- bismuth sulfide (space group R-3m), -0.75% equibiaxial strain in (0001): r2SCAN+D3(BJ) volume 26 Å³/atom; vs lab value: unstrained Bi2S3 (Pnma): volume = 25.36 Å³/atom (diffraction)
- ordered ReS1.5Se0.5 (space group P3m1), under 1.5 GPa: r2SCAN+D3(BJ) density of states within about 0.2 eV of the Fermi level 0.871 states/eV per atom